Calculated properties

defect chalcopyrite HgAl2Se4 (I-4, No. 82), (110) plane strained biaxially by +1.5% / GGA-PBEsol (remark: without LO-TO splitting) / top zone-centre optical mode: 367 cm-1
Al1 C2 In1 Ti6 (P4/mmm, No. 123) / GGA-PBEsol / lattice constant a: 4.170 Å / c-axis lattice parameter: 8.332 Å / D_calc: 5.193 g/cm³ / average nearest-neighbor distance: 2.250 Å / shortest C–neighbor distance in the first coordination shell: 2.076 Å / longest C bond length in the first coordination shell: 2.090 Å
Pb4Te3S (Cmmm) / WC (remark: doubtful: it includes the strain energy of another functional's geometry) / formation energy from the elements: -0.21 eV atom⁻¹
rock-salt europium monoxide, under uniaxial strain of +0.5% in the [111] direction / GGA-PBE / lattice constant a: 5.061 Å / D_calc: 8.607 g/cm³ / average nearest-neighbor distance: 2.530 Å / shortest Eu–neighbor distance in the first coordination shell: 2.530 Å / longest Eu bond length in the first coordination shell: 2.530 Å / avg. transverse strain ε_T: -0.125 % [experimental value: unstrained EuO (Fm-3m): a = 5.143 Å (slightly Eu-rich, nearly stoichiometric, X-ray powder diffraction), density 8.16 g/cm³]
lithium osmate (R-3c, No. 167), (0001) plane strained biaxially by -1.5% / r²SCAN / average volume per atom: 9.6 Å^3/atom
barium triselenide (P-421m, No. 113), +2.25% biaxial (001) strain at constant perpendicular cell length / GGA-PBEsol (remark: without LO-TO splitting) / top zone-centre optical mode: 239 cm-1
NiAs-type NiTe (P63/mmc), -0.5% biaxial strain in the (0001) plane / GGA-PBE / calculated energy band gap: 0.00 eV
Ge2 Hf1 O8 Si1 (Pm, No. 6), (001) plane strained biaxially by -0.8% / GGA-PBEsol / average volume per atom: 9.7 Å^3/atom
scandium nitride (P-6m2, No. 187) / LAK / average volume per atom: 12.0 Å^3/atom [experimental value: ScN (Fm-3m): volume 10.94 Å³/atom (diffraction)]
Al3 As2 Sb1 (I-4m2, No. 119) / PBE+D3(BJ) / aggregate shear-wave velocity V_S: 3.012 km s⁻¹ / Debye temperature from elastic wave velocities: 342.4 K
P1 Sb1 Zn3 (Pmm2, No. 25) / LDA / N(E) within ~0.2 eV of E_F: 0.166 states/eV per atom
HfGeO4 (P-4m2) / GGA-PBEsol / lowest Γ-point phonon frequency excluding acoustic modes (imaginary reported as negative): -89.94 cm-1
Ag7 Li1 O4 (C2/m, No. 12), (100) plane strained biaxially by -1.5% / GGA-PBEsol / E(ε) − E(0): 0.486 meV atom⁻¹ / average in-plane stress (tensile positive): -0.299 GPa
fluorite-type titanium hydride, under uniaxial strain of -2.4% in the [111] direction / GGA-PBEsol / N(E) within ~0.2 eV of E_F: 0.490 states/eV per atom / avg. Fermi velocity v_F: 2.129 10⁵ m/s / E(ε) − E(0): -0.937 meV atom⁻¹ / σ_uniaxial (tensile > 0): 0.286 GPa
copper aluminum ditelluride (P3m1, No. 156), (0001) plane strained biaxially by +0.5% / PET-MAD-S 1.6+D3(BJ) (machine-learned potential) / E(ε) − E(0): 0.498 meV atom⁻¹ / average in-plane stress (tensile positive): 0.573 GPa
indium monosulfide, 2D form, biaxial in-plane strain ε = +0.8% / revTPSS / electron affinity (EA): 4.48 eV
rhombohedral lithium manganese(III) oxide (R-3m, No. 166) / GGA-PBE (remark: not the ground state) / average volume per atom: 9.3 Å^3/atom [experimental value: LiMnO2 (Pmmn): volume 9.23 Å³/atom (diffraction)]
Ga1 Sc3 Se1 Te5, 2D form / GGA-PBEsol / average nearest-neighbor distance: 2.768 Å / distance between the outermost atomic planes: 7.443 Å / lattice constant a: 3.795 Å / lattice parameter b: 13.40 Å / avg. NN distance at the Ga site (7 neighbors): 3.057 Å
GaAlNP (Cm), -3% biaxial strain in the (010) plane / GGA-PBE / directionally averaged hole effective mass (harmonic mean): 0.279 m₀ / E(ε) − E(0): 19.10 meV atom⁻¹ / average in-plane stress (tensile positive): -6.570 GPa
As1 In7 P6 (Cm, No. 8) / r2SCAN+D3(BJ)-ATM / formation energy from the elements: -0.37 eV atom⁻¹
SbTiNbO6 (P-1), +1% biaxial strain in the (001) plane / GGA-PBEsol / calculated E_g^dir: 2.257 eV
Ag2 Pt3 Ru5 (Cmmm, No. 65), under uniaxial strain of -3% in the [100] direction / GGA-PBE / average volume per atom: 14.9 Å^3/atom
MgCd2ZnSe4 (Cm) / TPSS / calculated energy band gap: 1.25 eV
Cl6 Cs2 Na1 Sb1 (P4/mmm, No. 123), ordered P4/mmm structure with 67% unlike-atom pairs / GGA-PBEsol / D_calc: 3.340 g/cm³ / average nearest-neighbor distance: 2.861 Å
Co1 Ge2 Ni3 Si2 (Pm, No. 6), +1.6% biaxial (010) strain at constant perpendicular cell length / GGA-PBE / N(E) within ~0.2 eV of E_F: 0.318 states/eV per atom / E(ε) − E(0): 6.399 meV atom⁻¹ / average in-plane stress (tensile positive): 4.950 GPa
copper(I) tetrachloroaluminate (P-42c, No. 112), sheared by +3% between the [001] and [110] axes / HSE / calculated E_g^dir: 4.641 eV [experimental value: unstrained CuAlCl4 (P-42c): optical gap 4.39 eV (powder, diffuse reflectance)]
Ba1 O6 Sr1 Ti1 Zr1 (F-43m, No. 216), (001) plane strained biaxially by -1.6% / GGA-PBEsol / average volume per atom: 12.9 Å^3/atom
K2 Li1 S4 V1 (Fddd, No. 70), (001) plane strained biaxially by +2% / LDA / calculated energy band gap: 1.41 eV
Fe2 O6 Sr1 Zr1 (R32, No. 155) / GGA-PBE / calculated energy band gap: 0.93 eV
Cu3 Ni3 Sn2 (R3m, No. 160), at 6 GPa / LDA (VWN) / N(E) within ~0.2 eV of E_F: 0.435 states/eV per atom
zirconium dibromide, 2D form / r²SCAN / formation energy from the elements: -1.62 eV atom⁻¹
Ba2ScTaO6 (P4/mmm) / GGA-PBEsol / average volume per atom: 13.8 Å^3/atom